Simulation summary

With rev-vdW-DF2, we obtain for LuZrGe4 (Pm) a calculated energy gap of 0.00 eV. With HSE06+D3(BJ), we obtain for W2Mo2S7Se (P3m1) (+1.5% (0001) biaxial strain) a wavenumber of the lowest-lying optical phonon at the Brillouin zone centre (negative if imaginary) of 23.18 cm-1. With HSE06, we obtain for In2TeS (Pmn21) (+2.4% uniaxial strain along [001]) a calculated minimum direct energy gap of 1.693 eV. Calculations on ilmenite cadmium metastannate (R-3) with r2SCAN yield a wavenumber of the lowest-lying optical phonon at the Brillouin zone centre (negative if imaginary) of 108.7 cm-1, a mean phonon thermal conductivity κ_ph at a temperature of 300 K of 8.406 W m-1 K-1, a κ_lat ⊥ c at 300 K of 9.357 W m-1 K-1, a lattice contribution to the c-axis thermal conductivity at 300 K of 6.505 W m-1 K-1 and a Tr(κ_L)/3 at 300 K with zero isotopic mass variance of 8.533 W m-1 K-1. Calculations on GeSiO4 (Cmmm) (at p = 8 GPa) with mBJ yield a calculated minimum direct energy gap of 5.338 eV. Calculations on Sr3CaS2O2 (P4/mmm) with SG4 yield an isotropic aggregate V_S of 3.369 km s⁻¹ and a Debye temperature (elastic) of 398.1 K. With PET-OMAD-S (machine-learned potential), we obtain for AuPd2In (I4/mmm) a wavenumber of the lowest-lying optical phonon at the Brillouin zone centre (negative if imaginary) of 120.3 cm-1. Calculations on CrFe2Pd2 (I4/mmm) (at 3 GPa) with PBEsol (remark: doubtful) yield a V/N of 12.3 Å³ per atom. Calculations on Ir2CuPtAl4 (C222) with HISS yield a calculated energy gap of 0.00 eV. Calculations on NaCa2AsO (P4/mmm) with r2SCAN+D3(BJ) yield a reciprocal of the direction-averaged inverse hole effective mass of 0.233 m₀. With r2SCAN, we obtain for CdMn2TiO6 (R3) a m_e* of 3.55 m₀. Calculations on Sc3InN4 (Pm-3m) (at p = 2.5 GPa) with optB86b-vdW yield a calculated energy gap of 0.43 eV. Calculations on FrK3Br4 (Cmmm) with r2SCAN+SOC yield a V/N of 40.2 Å³ per atom. With r2SCAN, we obtain for VIr2Zn (P4/mmm) ((001) biaxial strain, ε_∥ = +2%, ε_⊥ = 0) an electronic density of states near the Fermi level (within about 0.2 eV) of 0.747 states/eV per atom, a mean Fermi velocity ⟨v_F⟩ of 4.750 10⁵ m/s, an energy difference ΔE with respect to the unstrained lattice of 18.26 meV per atom and an avg. in-plane stress (+ = tension) of 10.27 GPa. With r2SCAN, we obtain for NaGaH4 (sodium tetrahydridogallate) (Cmcm) (remark: without LO-TO splitting) a highest Γ-point phonon frequency of 1910 cm-1. With r2SCAN, we obtain for In5AlP2As4 (R3) a V/N of 26.5 Å³ per atom. Calculations on AlIn3AsSb3 (Pmm2) with rMGGAC yield a m_e* of 0.14 m₀. With r2SCAN, we obtain for Al4P3As (Amm2) (-3% (010) biaxial strain) an energy difference ΔE with respect to the unstrained lattice of 22.14 meV per atom and an avg. in-plane stress (+ = tension) of -5.689 GPa. As measured, La3Ga (phase not stated) has a band gap of 0 eV (a metal, no gap). With HSE06, we obtain for La3Ga (I4/mmm) a calculated energy gap of 0.00 eV. Calculations on SnSi6C (P-42m) with MACE-MPA-0 (machine-learned potential) (remark: without LO-TO splitting) yield a highest Γ-point phonon frequency of 464 cm-1. In the lab, Pt2Si (I4/mmm) shows a volume of 15.49 Å³/atom (diffraction). With LAK, we obtain for Pt2Si (diplatinum silicide) (I4/mmm) a V/N of 15.9 Å³ per atom. Calculations on B2NP (Pmc2_1) with M06-HF yield a calculated minimum direct energy gap of 6.859 eV. Calculations on YRu2P2 (I4/mmm) (+3.38% shear deformation between [100] and [001]) with PBEsol yield an electronic density of states near the Fermi level (within about 0.2 eV) of 0.380 states/eV per atom, an energy difference ΔE with respect to the unstrained lattice of 5.001 meV per atom and a σ_shear of 3.103 GPa. With LDA, we obtain for Mn3N (P-6m2) (remark: without LO-TO splitting) a highest Γ-point phonon frequency of 625 cm-1.